First-principles data

With SCAN+rVV10, we obtain for monoclinic Cd3 Mg4 Te8 Zn1 in #5 (remark: doubtful: it includes the strain energy of another functional's geometry) a heat of formation of -0.70 eV/atom.

With r2SCANh, we obtain for orthorhombic Hf1 Sr2 Te4 in #55 a calculated widest band gap in the vicinity of the Fermi level of 1.193 eV and a calculated highest occupied to lowest unoccupied eigenvalue gap of 1.193 eV.

Calculations on rhombohedral Br6 Li2 Ru1 in #148 with HSE06 yield a calculated bandgap energy of 0.00 eV.

Calculations on hexagonal Sn2 V1(0001) surface in #181 (7.3-Å-thick slab) with HSEsol yield a calculated bandgap energy of 0.00 eV.

Calculations on orthorhombic thallium manganese chloride(001) surface in #62 (14.4-Å-thick slab) with HSE12s yield a largest atomic spin magnetic moment of 4.630 Bohr magnetons.

With HSE06, we obtain for cubic Ni1 Y2 Zn1(110) surface in #225 (12.1-Å-thick slab) a mean density of states in a window of roughly ±0.2 eV centred on EF of 0.500 states/eV per atom.

With PBEsol, we obtain for monoclinic Cd2 K2 O4 Sr1(010) surface in #12 (3.7-Å-thick slab) an E_vac − E_CBM of 1.67 eV.

Calculations on the (100) surface of Sr3GeO in Pnma (14.2 Å film) with HSE06 yield an E_vac − E_CBM of 1.59 eV.

Calculations on tetragonal silver zinc phosphate in #82 with r2SCAN yield a calculated widest band gap in the vicinity of the Fermi level of 2.401 eV and a calculated highest occupied to lowest unoccupied eigenvalue gap of 2.401 eV.

Calculations on the (001) surface of anti-B-sesquioxide-type Mg3N2 in C2/m (10.6 Å film) with PBEsol yield a surface energy of 2.29 J m⁻².

Calculations on a S substitutional on N (site 3 of 7) in monoclinic Al3 Ga3 N7 Sc1 in #8 (substitution level 1/21) with HSE06 yield a cell parameter a of 10.63 Å, a unit cell dimension b of 3.205 Å, a cell parameter along the c axis of 9.646 Å, an average distance from the impurity site to the 4 nearest atoms of 2.273 Å and a ΔV_atom/V_atom of 3.043 %.

With r2SCAN, we obtain for orthorhombic Cs1 K1 Te3 in #36 a heat of formation of -0.88 eV/atom.

With mTASK, we obtain for a neutral interstitial Li atom in rhombohedral Cl2 Fr1 K1 in #166 (28-atom simulation cell) a largest atomic spin magnetic moment of 0.038 Bohr magnetons.

Calculations on an Y substitutional on Ta (site 1 of 2) in 6R-tantalum diselenide (substitution level 1/8) with rVV10 yield a ΔE_sub of -1.67 eV.

Calculations on a film, in (110) orientation, of Al1 Mn1 Pt2 (roughly 12 Å in thickness, outermost Al sites occupied by In) with r2SCAN yield a magnetic moment per atom of 1.11 μ_B/atom.

Calculations on a Sb substitutional on Te (10-fold site) in tetragonal Pb1 Te3 Tl4 in #140 (with 16.7% antimony) with HSE06 (remark: doubtful) yield a net magnetic moment of the simulation cell (spin only) of 0.500 Bohr magnetons and a largest atomic spin magnetic moment of 0.206 Bohr magnetons.

With HSEsol, we obtain for monoclinic C1 N3 Ti4(010) surface in #13 (12.0-Å-thick slab) a calculated bandgap energy of 0.00 eV.

Calculations on a Lu substitutional on Nd in tetragonal Ga6 Nd1 in #125 (substitution level 1/4) with PBEsol yield a cell parameter a of 5.880 Å, a cell parameter along the c axis of 7.595 Å, an average distance from the impurity site to the 12 nearest atoms of 3.129 Å and a ΔV_atom/V_atom of -1.234 %.

With PET-OMat-S (machine-learned potential), we obtain for monoclinic Cu1 Fe1 Ni2 Ru2 in #5 (remark: not the ground state) a polycrystalline transverse sound velocity of 2.861 km/s and a ΘD (elastic) of 413.1 K.

With LDA, we obtain for orthorhombic Ge1 Ir1(100) surface in #62 (13.9-Å-thick slab) a calculated bandgap energy of 0.00 eV. Measurements on bulk Ge1 Ir1 (Pnma) find a band gap of 0 eV (a metal, no gap).

With r2SCAN, we obtain for trigonal Ca1 Si4 Sr1(11-20) surface in #164 (3.9-Å-thick slab) a nearest-neighbor distance averaged over all atoms of 2.606 Å, a slab thickness between the outermost nuclei of 2.202 Å and a minimum interatomic distance of 2.310 Å.

With PBEsol, we obtain for a neutral Ag vacancy in YAgS2 in Pnma (32-atom cell) an average outward breathing displacement of the defect's nearest neighbours of -0.076 Å and a maximum host-atom displacement Δr_max of 0.195 Å.

Calculations on hexagonal Al1 La6 Sb2(10-10) surface in #189 (7.3-Å-thick slab) with r2SCAN yield a calculated bandgap energy of 0.00 eV.

With r2SCAN, we obtain for Ni substituting for Pt in PtPd3Al3Si in R3 (1 in 4) a mean density of states in a window of roughly ±0.4 eV centred on EF of 0.238 states/eV per atom.